tetragonal Mg2YTaO6 (P4/mmm); r2SCAN; cell volume per atom: 13.9 Å³/atom
monoclinic zirconium titanate (ZrTiO4) (Cm), (010) plane strained biaxially by +2.4%, remaining dimensions unchanged; rigid-ion Morse (force field); E_strained − E_unstrained: 20.13 meV per atom; average in-plane stress (σ_xx + σ_yy)/2 (tensile > 0): 9.245 GPa
monoclinic Pb3SnTi2O9 (Cm); r2SCAN; orientationally averaged effective hole mass (harmonic average): 0.652 m_0
trigonal Hf2TiO6 (P-3m1); r2SCAN; orientationally averaged effective hole mass (harmonic average): 0.708 m_0
Ru4SiGe (P-6m2); r2SCAN; N(E) within ~0.2 eV of E_F: 0.895 states/eV per atom; spin polarisation near the Fermi level: -48.85 %; highest spin moment of any atom: 1.154 μ_B
InGaSe2, two-dimensional crystal, ε_biax = +2.25% in plane; r2SCAN; E_strained − E_unstrained: 8.013 meV per atom; average in-plane stress σ_2D (+ tensile, − compressive): 1.721 N/m
trigonal HfTi2W3N6 (P3m1), (0001) plane strained biaxially by +2%, remaining dimensions unchanged; PBE; N(E) within ~0.4 eV of E_F: 0.406 states/eV per atom
rhombohedral CdZnSeTe (R3m); PBEsol; cell volume per atom: 22.5 Å³/atom
rhombohedral TiWCN (R3m), under an applied pressure of 12 GPa; WC; calculated electronic band gap: 0.00 eV
monoclinic Pt5Ni3Ge2Si6 (Pm), +2.4% uniaxial strain parallel to [100]; PBE; length of lattice vector a: 5.676 Å; lattice parameter b: 3.494 Å; lattice parameter c: 11.82 Å; density ρ: 10.38 g/cm³; mean nearest-neighbour (NN) spacing: 2.389 Å; shortest Pt–neighbor distance in the first coordination shell: 2.403 Å
trigonal SnSi7C8 (P3m1); PBE; length of lattice vector a: 3.155 Å; lattice parameter c: 20.76 Å; density ρ: 3.819 g/cm³; mean nearest-neighbour (NN) spacing: 1.906 Å
GaAlN2 (P3m1); GW (G₀W₀@PBE); calculated smallest direct gap: 4.079 eV
SrZrPt2Bi2 (R3m), +0.75% biaxial strain in the (0001) plane; PET-MAD-S 1.6 (machine-learned potential); cell volume per atom: 26.3 Å³/atom
monoclinic Ga3Al2P5 (Cm), -3% uniaxial strain parallel to [100]; SevenNet-0 (machine-learned potential); E_strained − E_unstrained: 5.422 meV per atom; σ (uniaxial, tension positive): -2.816 GPa
CaB6 (Pm-3m), -2.25% uniaxial strain along [001]; AM05; E_strained − E_unstrained: 8.546 meV per atom; σ (uniaxial, tension positive): -10.56 GPa
hexagonal TaWNi6 (P-6m2), under biaxial strain of -2.4% in the (0001) plane; PBEsol; N(E) within ~0.2 eV of E_F: 0.459 states/eV per atom; E_strained − E_unstrained: 23.95 meV per atom; average in-plane stress (σ_xx + σ_yy)/2 (tensile > 0): -14.52 GPa
LaMnCuIr2As12 (P-1); SevenNet-0 (machine-learned potential); arithmetic mean of the Voigt and Reuss shear moduli: 29.01 GPa; Hill Young's modulus E_H: 79.95 GPa
tetragonal sodium tetrathiophosphate (Na3PS4) (P-421c), under an applied pressure of 3 GPa; HSE06@PBE; calculated electronic band gap: 3.08 eV
cubic Sn2ScIn (Fm-3m); PBEsol (remark: doubtful: it includes the strain energy of another functional's geometry); ΔE_f: -0.10 eV atom⁻¹
Cr2HfTiN4 (P2/m), +3.6% shear strain between [100] and [010]; PBEsol (remark: doubtful); N(E) within ~0.2 eV of E_F: 0.252 states/eV per atom; spin polarisation near the Fermi level: -61.91 %; highest spin moment of any atom: 2.522 μ_B
trigonal Sn4Ge2Se3Te3 (P3m1), under +4.5% shear between [0001] and [11-20]; PET-OMat-S (machine-learned potential); E_strained − E_unstrained: 3.999 meV per atom; shear stress component: 0.991 GPa
orthorhombic Ti2SnSiO8 (Pmmm), under an applied pressure of 16 GPa; r2SCAN; length of lattice vector a: 2.907 Å; lattice parameter b: 6.298 Å; lattice parameter c: 6.358 Å; density ρ: 5.285 g/cm³; mean nearest-neighbour (NN) spacing: 1.861 Å; shortest O–neighbor distance in the first coordination shell: 1.816 Å
B2 ruthenium monoaluminide; PBE; cell volume per atom: 13.6 Å³/atom; vs measured: volume 13.39 Å³/atom (diffraction)
HfTiVN3 (P3m1), at 16 GPa; LDA; N(E) within ~0.2 eV of E_F: 0.472 states/eV per atom
orthorhombic Hf2SiN4 (Imma); PBEsol; cell volume per atom: 11.4 Å³/atom
cubic AgIn2 (Fm-3m); r2SCAN; N(E) within ~0.2 eV of E_F: 0.349 states/eV per atom; average electron speed at the Fermi level: 13.03 10⁵ m/s
Ru3IrO8 (Cmmm), +2% biaxial strain in the (010) plane; WC; N(E) within ~0.4 eV of E_F: 0.568 states/eV per atom
tetragonal Nb3Ti2N5 (I4/mmm); PET-OMat-S (machine-learned potential); incompressibility: 281 GPa
tetragonal Sr2ZrTiO6 (P4mm); r2SCAN (remark: doubtful: it includes the strain energy of another functional's geometry); ΔE_f: -3.53 eV atom⁻¹
wurtzite aluminium nitride, under an applied pressure of 6 GPa; PBE; orientationally averaged effective hole mass (harmonic average): 0.667 m_0
SnSi4Ge5 (I-4), -1.6% uniaxial strain along [001]; HSE06@PBE; calculated smallest direct gap: 1.840 eV
MgZn2O3 (Cm), Cm order with 50% unlike pairs; PBE (remark: doubtful: it includes the strain energy of another functional's geometry); ΔE_f: -1.77 eV atom⁻¹